Ca2MgMoO6 (P21/c), temperature: 300 by r²SCAN+U => largest principal value of the r2SCAN+U BTE lattice thermal conductivity tensor at 300 K 5.23 W m⁻¹ K⁻¹, orientation-averaged κph at 300 K with all elements monoisotopic (Boltzmann transport, r2SCAN with a Hubbard U correction) 4.85 W m⁻¹ K⁻¹, 4-phonon to total scattering rate ratio τ_4ph⁻¹/τ_tot⁻¹ for heat-carrying modes (phonon BTE, r2SCAN+U, 300 K) 7 %, r2SCAN+U BTE phonon MFP at 50% thermal conductivity accumulation at 300 K 31.0 nm
geikielite (magnesium titanium trioxide) (R-3) by the Bethe-Salpeter equation (on r²SCAN's bands) => Bethe-Salpeter binding energy Eb of the first singlet exciton 1.122 eV, E(first bright exciton) − E(S1) 16 meV, energy difference ΔE between the first non-dark singlet state and the lowest singlet state 16 meV, total oscillator strength of the first bright excitonic transition 2.37 per nm³, lowest bright exciton oscillator strength for optimally polarised light 3.6 per nm³, ΔEST 238.3 meV
calcium titanium nitride (CaTi2N3) (P-3m1) by phonons alone in r²SCAN, at 300 K => electron mean free path λ at 300 K (r2SCAN) 2.4 nm
strontium manganese phosphide (SrMn2P2) (P-3m1) by r²SCAN+rVV10 => electron density-of-states effective mass 2.33 m₀, electron effective mass in the lightest direction 0.86 m₀, electron effective mass in the heaviest direction 0.88 m₀, energy separation to the next conduction band at the CBM 1.23 eV, hole density-of-states effective mass 0.97 m₀, lowest hole effective mass in any crystal direction 0.37 m₀
thorium platinum antimonide (ThPtSb) (F-43m) by r²SCAN => net magnetization 0.00 μB/atom
Ca1 La3 N3 O1 (R3m) by r²SCAN+rVV10 => E_form -1.97 eV/atom
strontium calcium palladium hydride (SrCaPd2H4) (Pmma) by r²SCAN => E_form -0.57 eV/atom
C1 Cr2 N4 Ti3 (Immm) by r²SCAN => maximum on-site magnetic moment 2.26 Bohr magnetons, saturation magnetic polarisation Js 0.00 T, magnitude of the spin polarisation of the Fermi-level density of states 0.0 %, min(E_non-FM) − EFM -40 meV per magnetic atom
lithium tin sulfide (LiSnS2) (R-3m) by r²SCAN+rVV10 => E_form -0.84 eV/atom
yttrium titanium germanide (YTiGe) (P4/nmm) by r²SCAN => volume 21.1 Å^3/atom [measured: volume = 20.85 Å³/atom (diffraction)]
MoPN (P3m1), temperature: 300 by GGA-PBEsol => largest eigenvalue of the κl tensor at 300 K (Peierls–Boltzmann equation, DFT-PBEsol) 120.24 W m⁻¹ K⁻¹, directionally averaged isotopically pure lattice thermal conductivity κ_lat at 300 K from the Boltzmann transport equation with the PBEsol functional 120.64 W m⁻¹ K⁻¹, PBEsol-BTE ratio of four-phonon to total scattering for heat-transporting modes at T = 300 K 1 %, phonon mean free path at 50% cumulative lattice thermal conductivity at 300 K (BTE, PBEsol) 164.7 nm
nitronium nitrate (N2O5) (P63/mmc) by r²SCAN+D4 => calculated direct gap Eg^dir 1.71 eV